Computed values

According to r²SCAN+rVV10, indium(II) selenide (InSe) (P3̄m1, trigonal) has an average volume per atom of 29.4 Å³/atom.

According to r²SCAN+rVV10, La₄AuCl₃ (I4/mmm, tetragonal) has an average volume per atom of 26.5 Å³/atom.

According to r2SCAN, GdWGe (P4/nmm, tetragonal) has an average volume per atom of 20.2 Å³/atom.

According to r2SCAN, LaCu₄Al (Cmmm, orthorhombic) has an average volume per atom of 16.2 Å³/atom.

At the r2SCAN level, Dy₃Sb₅O₁₂ (I4̄3m, cubic) shows an average volume per atom of 15.6 Å³/atom.

According to r2SCAN, PdGeSb (Pbca, orthorhombic) has an average volume per atom of 20.3 Å³/atom.

At the r2SCAN level, CdSc2S4 (Fd-3m) shows an average volume per atom of 22.3 Å³/atom.

According to r²SCAN+rVV10, SiBr2Cl2 (C2/c) has an average volume per atom of 30.4 Å³/atom.

At the r²SCAN+rVV10 level, AgCd2GaS4 (I-42m) shows an average volume per atom of 23.1 Å³/atom. Measurements on AgCd2GaS4 (Pmn21) find a volume of 23.30 Å³/atom (293 K, diffraction).

According to r²SCAN+rVV10, Cs₂PbBr₆ (Fm3̄m, cubic) has an average volume per atom of 35.6 Å³/atom.

At the r2SCAN level, Nb₄AlC₃ MAX phase shows an average volume per atom of 13.0 Å³/atom.

At the r2SCAN level, ScHfSb (I4/mmm, tetragonal) shows an average volume per atom of 22.7 Å³/atom.

At the r²SCAN+rVV10 level, MnP-type rhodium monoarsenide shows an average volume per atom of 15.4 Å³/atom. In the lab, it shows a volume of 15.09 Å³/atom (diffraction).

At the r²SCAN+U+rVV10 level, SrLaFeTiO₆ (F4̄3m, cubic) shows an average volume per atom of 12.0 Å³/atom.

At the r2SCAN level, triclinic disilver dimolybdate shows an average volume per atom of 13.6 Å³/atom. Experiment gives it a volume of 13.37 Å³/atom (diffraction).

At the r²SCAN+rVV10 level, RuIn₃₁Sb₃₂ (P4̄3m, cubic) shows an average volume per atom of 34.4 Å³/atom.

According to r2SCAN, Y₂C₂S (C2/c, monoclinic) has an average volume per atom of 17.2 Å³/atom.

At the r2SCAN level, Zr₁₅GeO₃₂ (P1, triclinic) shows an average volume per atom of 11.7 Å³/atom.

At the r²SCAN+U level, Ni₇SnTa₁₆O₄₈ (C2/m, monoclinic) shows an average volume per atom of 11.4 Å³/atom.

At the r²SCAN+U level, Bi₃W₂SbO₁₂ (P1, triclinic) shows an average volume per atom of 13.9 Å³/atom.

At the r2SCAN level, Sc₄Mg₃Cu (P4/mmm, tetragonal) shows an average volume per atom of 21.9 Å³/atom.

According to r2SCAN, BaPt (Fm-3m) has an average volume per atom of 32.6 Å³/atom. In experiments on BaPt (P63/mmc), the volume is 30.01 Å³/atom (293 K, diffraction).

At the r2SCAN level, Nb₅Mo₅Si₆ (Cm, monoclinic) shows an average volume per atom of 15.1 Å³/atom.

At the r²SCAN+rVV10 level, CdIn₄Sb₄Se (R3m, rhombohedral) shows an average volume per atom of 33.6 Å³/atom.

According to r²SCAN+rVV10, BaVN₂ (Cmce, orthorhombic) has an average volume per atom of 16.3 Å³/atom.

At the revTPSS level, Nb5Ga3 (I4/mcm) shows an average volume per atom of 16.5 Å³/atom. When it is measured, the volume is 16.78 Å³/atom (diffraction).

At the revTPSS level, ScHf₃N₂ (P3̄m1, trigonal) shows an average volume per atom of 15.4 Å³/atom.

According to r2SCAN, Ti₅ZnGa₃ (P6₃/mcm, hexagonal) has an average volume per atom of 15.8 Å³/atom.

At the r2SCAN level, Dy5Si2BO13 (P21/m) shows an average volume per atom of 11.7 Å³/atom.

According to r2SCAN, perovskite neodymium scandium oxide has an average volume per atom of 13.0 Å³/atom. In experiments on it, the volume is 12.91 Å³/atom (diffraction).

According to PBEsol, Rh36IrSn23 (R3) has an average volume per atom of 17.5 Å³/atom.

According to r²SCAN+rVV10, PbZrO₄ (I4₁/a, tetragonal) has an average volume per atom of 12.1 Å³/atom.